| Crystal | Space group | System | Method | Remark | Result | experiment |
|---|---|---|---|---|---|---|
| monoclinic In2AlPAs2 | Cm, no. 8 | - | r2SCAN meta-GGA | - | a 13.78 Å; lattice constant b 4.165 Å; lattice parameter c 5.898 Å; crystallographic density D_x 4.741 g/cm3; mean nearest-neighbor separation 2.465 Å; lattice angle β of the conventional cell 115.2 degrees | - |
| hexagonal BaZnGe | P63/mmc, no. 194 | ε_biax = +2.4% in the (0001) plane | r2SCAN meta-GGA | - | a 4.530 Å; lattice parameter c 9.615 Å; crystallographic density D_x 5.351 g/cm3; mean nearest-neighbor separation 2.928 Å; distance from zinc to the closest atom in its first coordination shell 2.615 Å; longest Zn bond length in the first coordination shell 2.615 Å | unstrained BaZnGe (P63/mmc): a = 4.47, c = 9.62 Å (XRD) |
| CdZnTe2 | R3m | - | r2SCAN meta-GGA | - | a 4.470 Å; lattice parameter c 22.08 Å; crystallographic density D_x 5.647 g/cm3; mean nearest-neighbor separation 2.697 Å; smallest separation between any cadmium atom and another atom 2.798 Å | - |
| InNbF6 | Fm-3m | - | HSE06 hybrid DFT | - | a 9.423 Å; crystallographic density D_x 2.554 g/cm3; mean nearest-neighbor separation 2.012 Å | - |
| tetragonal Ti3Mo2Cu | P4/mmm, no. 123 | - | r2SCAN meta-GGA | - | a 3.179 Å; lattice parameter c 9.097 Å; crystallographic density D_x 7.206 g/cm3; mean nearest-neighbor separation 2.685 Å | - |
| cubic ordered Mg0.75Zn0.25S | P-43m, no. 215 | - | r2SCAN meta-GGA | - | a 5.595 Å; crystallographic density D_x 2.528 g/cm3; mean nearest-neighbor separation 2.392 Å; mean bond length at the Mg site for 4-fold coordination 2.444 Å | - |
| PF3 | Ama2 | at 2 GPa | r²SCAN+D3(BJ) | doubtful | a 7.446 Å; lattice constant b 7.844 Å; lattice parameter c 3.994 Å; relative volume change -15.42 % | - |
| CaCu2Zn2 | I4/mmm | - | r2SCAN meta-GGA | - | a 4.104 Å; lattice parameter c 10.26 Å; crystallographic density D_x 5.724 g/cm3; mean nearest-neighbor separation 2.566 Å | - |
| cubic antiperovskite Ca3NBi | - | at 0.5 gigapascals | DFT (PBEsol) | - | a 4.830 Å; crystallographic density D_x 5.059 g/cm3; mean nearest-neighbor separation 2.615 Å; distance from nitrogen to the closest atom in its first coordination shell 2.415 Å; longest N bond length in the first coordination shell 2.415 Å; relative volume change -0.827 % | Ca3NBi (cubic Pm3m anti-perovskite, Pm-3m) at ambient pressure: a = 4.888 Å (305 K) |
| Al4SiC4 | P63mc | +0.75% biaxial strain in the (0001) plane | HSE06 hybrid DFT | - | a 3.295 Å; lattice parameter c 21.62 Å; crystallographic density D_x 3.006 g/cm3; mean nearest-neighbor separation 1.939 Å; distance from carbon to the closest atom in its first coordination shell 1.858 Å; longest C bond length in the first coordination shell 2.155 Å | unstrained Al4SiC4 (hexagonal, P63mc): density 3.03 g/cm³; unstrained Al4SiC4 (8H, P63mc): a = 3.277, c = 21.676 Å (X-ray diffraction) |
| MgCd4O5 | I-4 | -2.25% uniaxial strain along [001] | HSE06 hybrid DFT | - | a 7.916 Å; lattice parameter c 4.867 Å; crystallographic density D_x 6.032 g/cm3; mean nearest-neighbor separation 2.083 Å; distance from cadmium to the closest atom in its first coordination shell 2.190 Å; longest Cd bond length in the first coordination shell 2.200 Å | - |
| Mg3IrNi2In3 | P-62m | - | r2SCAN meta-GGA | - | a 7.525 Å; lattice parameter c 3.129 Å; crystallographic density D_x 7.869 g/cm3; mean nearest-neighbor separation 2.715 Å | - |
| zinc-blende aluminium arsenide | F-43m, no. 216 | - | r2SCAN meta-GGA | - | a 5.678 Å; crystallographic density D_x 3.697 g/cm3; mean nearest-neighbor separation 2.459 Å; mean bond length at the As site for 4-fold coordination 2.459 Å | a = 5.66 Å (298 K), density 3.731 g/cm³ (cubic, single crystal) |
| trigonal MgZn5S3Se3 | P3m1, no. 156 | ε_biax = -1.2% in the (0001) plane | r2SCAN meta-GGA | - | a 3.890 Å; lattice parameter c 19.53 Å; crystallographic density D_x 4.441 g/cm3; mean nearest-neighbor separation 2.365 Å; distance from magnesium to the closest atom in its first coordination shell 2.406 Å; longest Mg bond length in the first coordination shell 2.580 Å | - |
| tetragonal MgLa2N2 | I4/mmm, no. 139 | - | r2SCAN meta-GGA | - | a 3.765 Å; lattice parameter c 13.76 Å; crystallographic density D_x 5.622 g/cm3; mean nearest-neighbor separation 2.319 Å | - |
| MnAlF5 | Immm | - | HSE06 hybrid DFT | - | a 3.599 Å; lattice constant b 6.306 Å; lattice parameter c 7.593 Å; crystallographic density D_x 3.409 g/cm3; mean nearest-neighbor separation 1.829 Å; distance from fluorine to the closest atom in its first coordination shell 1.778 Å | MnAlF5 (Ama2): density 3.52 g/cm³ (pycnometry) |
| AlBP2 | R3m | at 4.5 GPa | r2SCAN meta-GGA | - | a 3.474 Å; lattice parameter c 17.67 Å; crystallographic density D_x 2.690 g/cm3; mean nearest-neighbor separation 2.061 Å; distance from boron to the closest atom in its first coordination shell 1.955 Å; longest B bond length in the first coordination shell 2.095 Å | - |
| rhombohedral CaPbSe2 | R-3m, no. 166 | - | r2SCAN meta-GGA | - | a 4.282 Å; lattice parameter c 21.21 Å; crystallographic density D_x 5.994 g/cm3; mean nearest-neighbor separation 3.013 Å | - |
| tetragonal HfZrTa2Ge2 | I4mm, no. 107 | [110] axis strained uniaxially by -1% | r2SCAN meta-GGA | - | a 3.845 Å; lattice parameter c 14.85 Å; crystallographic density D_x 11.75 g/cm3; mean nearest-neighbor separation 2.752 Å; distance from germanium to the closest atom in its first coordination shell 2.772 Å; longest Ge bond length in the first coordination shell 2.804 Å | - |
| CaPtSiGe2 | I4mm | +2.4% biaxial strain in the (110) plane | r2SCAN meta-GGA | - | a 4.376 Å; lattice parameter c 10.15 Å; crystallographic density D_x 6.987 g/cm3; mean nearest-neighbor separation 2.584 Å; distance from platinum to the closest atom in its first coordination shell 2.346 Å; longest Pt bond length in the first coordination shell 2.526 Å | - |
| LuMo5 | P4/mmm | - | r2SCAN meta-GGA | - | a 3.180 Å; lattice parameter c 10.06 Å; crystallographic density D_x 10.68 g/cm3; mean nearest-neighbor separation 2.747 Å; distance from molybdenum to the closest atom in its first coordination shell 2.684 Å; longest Mo bond length in the first coordination shell 3.180 Å | - |
| tetragonal Pd2PtSn | P4/mmm, no. 123 | ε_biax = -3% in the (001) plane | r2SCAN meta-GGA | - | a 3.871 Å; lattice parameter c 4.186 Å; crystallographic density D_x 13.94 g/cm3; mean nearest-neighbor separation 2.737 Å; distance from palladium to the closest atom in its first coordination shell 2.737 Å; longest Pd bond length in the first coordination shell 2.851 Å | - |
| monoclinic LiTi2C | Cm, no. 8 | - | DFT (PBEsol) | - | a 5.245 Å; lattice constant b 3.030 Å; lattice parameter c 7.706 Å; crystallographic density D_x 3.195 g/cm3; mean nearest-neighbor separation 2.319 Å; mean bond length at the Li site for 12-fold coordination 3.090 Å | - |
| rhombohedral gadolinium orthoaluminate (GdAlO3) | R-3c, no. 167 | - | DFT (PBEsol) | - | a 5.282 Å; lattice parameter c 12.69 Å; crystallographic density D_x 7.543 g/cm3; mean nearest-neighbor separation 1.969 Å | GdAlO3 (perovskite, Pnma): density 7.44 g/cm³ |
| trigonal W2Mo2S7Se | P3m1, no. 156 | - | r²SCAN+D3(BJ) | - | a 3.183 Å; lattice parameter c 24.93 Å; crystallographic density D_x 6.550 g/cm3; mean nearest-neighbor separation 2.413 Å; distance from molybdenum to the closest atom in its first coordination shell 2.396 Å; longest Mo bond length in the first coordination shell 2.509 Å | - |
| orthorhombic Nb5Pd | Cmmm, no. 65 | ε_biax = -2% in the (010) plane | r2SCAN meta-GGA | - | a 4.566 Å; lattice constant b 13.81 Å; lattice parameter c 3.254 Å; crystallographic density D_x 9.244 g/cm3; mean nearest-neighbor separation 2.787 Å; distance from niobium to the closest atom in its first coordination shell 2.771 Å | - |
| SnGe4Si7 | P3m1 | - | r2SCAN meta-GGA | - | a 3.961 Å; lattice parameter c 19.46 Å; crystallographic density D_x 3.805 g/cm3; mean nearest-neighbor separation 2.401 Å | - |
| monoclinic Ti2Pt2S3Se5 | Pm, no. 6 | [001] axis strained uniaxially by +1.5% | rVV10 | - | a 6.290 Å; lattice constant b 3.632 Å; lattice parameter c 11.40 Å; crystallographic density D_x 6.231 g/cm3; mean nearest-neighbor separation 2.501 Å; distance from sulfur to the closest atom in its first coordination shell 2.445 Å | - |
| orthorhombic CaGeF4 | Amm2, no. 38 | - | DFT (PBEsol) | - | a 5.403 Å; lattice constant b 5.484 Å; lattice parameter c 5.595 Å; crystallographic density D_x 3.781 g/cm3; mean nearest-neighbor separation 2.172 Å | - |
| trigonal Ga2AlPAs2 | P3m1, no. 156 | at 8 gigapascals | DFT (PBEsol) | - | a 3.845 Å; lattice parameter c 9.406 Å; crystallographic density D_x 4.788 g/cm3; mean nearest-neighbor separation 2.339 Å; distance from phosphorus to the closest atom in its first coordination shell 2.301 Å; longest P bond length in the first coordination shell 2.328 Å | - |
| InGa3P3Sb | R3m | -0.5% biaxial strain in the (0001) plane | r2SCAN meta-GGA | - | a 4.035 Å; lattice parameter c 39.99 Å; crystallographic density D_x 4.758 g/cm3; mean nearest-neighbor separation 2.420 Å; distance from antimony to the closest atom in its first coordination shell 2.550 Å; longest Sb bond length in the first coordination shell 2.642 Å | - |
| CrAl3 | I4/mmm | - | r2SCAN meta-GGA | - | a 3.823 Å; lattice parameter c 8.046 Å; crystallographic density D_x 3.754 g/cm3; mean nearest-neighbor separation 2.703 Å | - |